Simulation summary

Formula & Space group & System & Theory & Remark & Result & observed \\
\hline
HgSiSbH & P3m1 & - & DD-RSH-CAM & - & computed band gap 1.99 eV & - \\
CuCd$_2$GaSe$_4$ & I$\bar{4}$ & (110) in-plane biaxial strain of -2.4% & SevenNet-l3i5 (machine-learned potential) & - & lowest optical phonon at the zone centre (negative if imaginary) 45.22 cm⁻¹ & - \\
Li6PO5I & F-43m & - & r²SCAN & - & density 3.127 g/cm³; mean distance to the nearest neighbour 1.874 Å; lattice constant a 8.405 Å; mean distance from the I site to its 12 nearest neighbours 2.976 Å & - \\
MgPdTe & F$\bar{4}$3m & - & r²SCAN & - & formation energy -0.75 eV/atom & - \\
ordered Cd$_{0.25}$Hg$_{0.75}$F$_2$ & Pm & - & r²SCAN & - & mean distance from Hg to its 7 nearest neighbours 2.382 Å; mean distance from Cd to its 7 nearest neighbours 2.325 Å & - \\
Y$_3$Si$_2$N$_3$O$_4$ & I$\bar{4}$m2 & - & r²SCAN & - & formation energy -2.49 eV/atom & - \\
ordered Sn$_{0.5}$Ge$_{2.5}$C & R3m & (0001)-plane biaxial strain: +1.5%, cell clamped out of plane & PET-OMAD-S (machine-learned potential) & - & lowest optical phonon at the zone centre (negative if imaginary) 47.16 cm⁻¹ & - \\
HfIrPtNi & Pmmm & - & LDA & - & volume 14.3 Å³/atom & - \\
Cs$_3$Ag$_2$Cl$_2$Br$_3$ & I4/mmm & [110] axis strained uniaxially by -2% & r²SCAN & - & energy relative to the unstrained cell 1.664 meV/atom; uniaxial stress, positive in tension -0.732 GPa & - \\
ZrMoSe$_4$ & Pmmn & - & vdW-DF2 & - & computed band gap 0.00 eV & - \\
Na$_3$WO$_3$F$_3$ & R3 & [0001] axis strained uniaxially by +2.4% & r²SCAN & - & lowest optical phonon at the zone centre (negative if imaginary) 130.1 cm⁻¹; mean electronic relative permittivity 2.376; long-wavelength refractive index (mean over directions) 1.541; birefringence (extraordinary less ordinary index) -0.080 & - \\
SrWO$_4$ (strontium tungstate) & P2/c & - & GGA-PBEsol & without LO-TO splitting & highest zone-center phonon 884 cm-1 & SrWO4 (I41/a): highest zone-centre phonon 921 cm⁻¹ (room-temperature Raman scattering) \\
Ga2SiSe & I-42d & - & PET-OMAD-S+D3(BJ) (machine-learned potential) & - & elastic constant C44 43.29 GPa; Poisson's ratio (Hill average) 0.281; longitudinal speed of sound in a polycrystal 4.855 km/s; transverse speed of sound in a polycrystal 2.680 km/s; elastic Debye temperature 316.4 K & - \\
Mg2Au4Se3S5 & P1 & - & GGA-PBEsol & doubtful & static dielectric constant 22.5 & - \\
Ta$_3$W$_5$ & Im$\bar{3}$m & - & PET-OMat-S (machine-learned potential) & without LO-TO splitting & highest zone-center phonon 201 cm-1 & - \\
TlAsF$_6$ (thallium hexafluoroarsenate) & R$\bar{3}$ & (11$\bar{2}$0) in-plane biaxial strain of +3% & r²SCAN & - & volume 15.8 Å³/atom & - \\
double perovskite LiLa$_2$NbO$_6$ & - & (001) in-plane biaxial strain of -0.5% & GGA-PBEsol & - & lowest optical phonon at the zone centre (negative if imaginary) 71.23 cm⁻¹; mean electronic relative permittivity 5.041; long-wavelength refractive index (mean over directions) 2.245 & - \\
WSTe & R3m & (0001) in-plane biaxial strain of -1% & rev-vdW-DF2 & - & energy relative to the unstrained cell 3.037 meV/atom; mean in-plane stress, positive in tension -2.167 GPa & - \\
high-temperature barium metasilicate & - & - & LDA & doubtful: it includes the strain energy of another functional's geometry & formation energy -3.33 eV/atom & formation enthalpy -1610 kJ/mol \\
NaMoGa$_2$F$_6$ & Fm$\bar{3}$m & - & HSE06 & - & largest spin moment on one atom 1.968 μB & - \\
RbIF & I4/mmm & - & r²SCAN & - & volume 30.5 Å³/atom & - \\
CsScS$_2$ & R3m & - & vdW-DF3-opt1 & - & volume 25.0 Å³/atom & - \\
PtZn2In & I-4m2 & - & r²SCAN & - & resistivity from phonons at 300 K (in the basal plane) 7.876 μΩ cm; resistivity from phonons at 300 K (along c) 15.73 μΩ cm; electron-phonon coupling constant λ 0.291; electrons' mean free path at 300 K 17.10 nm & - \\
Ga4Bi3Sb & P-43m & - & PET-MAD-S 1.6 (machine-learned potential) & - & volume 31.3 Å³/atom & - \\
Cs$_2$KAc$_3$Te$_6$ & C2/m & - & PET-MAD-S 1.6 (machine-learned potential) & - & volume 44.0 Å³/atom & - \\
LaRhAl$_4$Si$_2$ & P4/mmm & - & HSE12s & doubtful: the k-mesh, or the interpolation on it, may be too coarse & density of states within about 0.2 eV of the Fermi level 0.216 states/eV per atom & - \\
Sb8Te5S7 & Pm & - & r2SCAN+rVV10 & - & volume 29.2 Å³/atom & - \\
Pt$_2$Au$_3$ & R$\bar{3}$m & (0001) in-plane biaxial strain of +2% & r²SCAN & - & lattice constant a 2.897 Å; lattice constant c 34.61 Å; density 19.42 g/cm³; mean distance to the nearest neighbour 2.839 Å; shortest distance from Au to its first shell of neighbours 2.837 Å; longest distance from Au to its first shell of neighbours 2.897 Å & - \\
NiSiS$_3$ & C2/m & - & r2SCAN+rVV10 & doubtful & hole mass (harmonic mean over directions) 1.993 m_e & - \\
GaAl$_3$P$_3$As & Pmm2 & - & PET-OMAD-S (machine-learned potential) & - & elastic Debye temperature 434.6 K & - \\
B2 CoZr & - & - & HSE06 & not the ground state & computed band gap 0.00 eV & - \\
A15 Cr$_3$Ge & - & (111)-plane biaxial strain: -4.5%, cell clamped out of plane & r²SCAN & - & density of states within about 0.2 eV of the Fermi level 0.655 states/eV per atom; energy relative to the unstrained cell 99.55 meV/atom; mean in-plane stress, positive in tension -33.71 GPa & - \\